{"formula": "Mg3Zn2Ag3", "sg": "P-62m", "xc": "DFT-PBEsol", "volume [Å^3/atom]": 17.4}
{"formula": "Li2BaP2", "sg": "I4/mmm", "xc": "SCAN+rVV10", "volume [Å^3/atom]": 19.7}
{"formula": "Ca2SnSe3", "sg": "P-3m1", "xc": "DFT-PBEsol", "volume [Å^3/atom]": 25.9}
{"formula": "rock-salt NaF", "case": "(111) plane strained biaxially by -1.5%", "xc": "DFT (LDA)", "volume [Å^3/atom]": 11.3, "measured": "unstrained NaF (Fm-3m): volume 12.44 Å³/atom (303 K, diffraction)"}
{"formula": "BaLuO6Br", "sg": "P312", "case": "at 9 GPa", "xc": "DFT (r2SCAN)", "volume [Å^3/atom]": 14.2}
{"formula": "CoPtNiAl3", "sg": "P4mm", "xc": "MACE-MPA-0 (machine-learned potential)", "volume [Å^3/atom]": 12.7}
{"formula": "Ti5Mo", "sg": "Cmmm", "xc": "DFT-PBEsol", "volume [Å^3/atom]": 16.3}
{"formula": "Mg3ZnO2S2", "sg": "Pmm2", "xc": "DFT (LDA)", "volume [Å^3/atom]": 13.1}
{"formula": "InGaS2", "sg": "Pmn21", "case": "uniaxial strain ε = -0.8% along [010]", "xc": "DFT-PBEsol", "remark": "doubtful: it relaxed to a cell whose proportions differ from the given one's by over 8%", "volume [Å^3/atom]": 21.2}
{"formula": "NaSbTi2O6", "sg": "C2/m", "xc": "hybrid DFT (HSE06)", "volume [Å^3/atom]": 14.7}
{"formula": "In2AsN", "sg": "P4/mmm", "xc": "HISS", "volume [Å^3/atom]": 17.5}
{"formula": "brookite TiO2", "sg": "Pbca", "xc": "DFT-PBEsol", "volume [Å^3/atom]": 10.6, "measured": "volume 10.72 Å³/atom (diffraction)"}
{"formula": "C1b MnRhSb", "xc": "hybrid DFT (HSE06)", "volume [Å^3/atom]": 19.2, "measured": "volume 19.34 Å³/atom (diffraction)"}
{"formula": "CuAgGe2N2O2", "sg": "Pm", "xc": "DFT (r2SCAN)", "volume [Å^3/atom]": 14.0}
{"formula": "ZnSnF6", "sg": "Fm-3m", "xc": "LAK", "volume [Å^3/atom]": 15.9, "measured": "ZnSnF6 (R-3): volume 13.55 Å³/atom (diffraction)"}
{"formula": "MgTa2Ti", "sg": "P4/mmm", "xc": "MACE-MPA-0 (machine-learned potential)", "volume [Å^3/atom]": 18.2}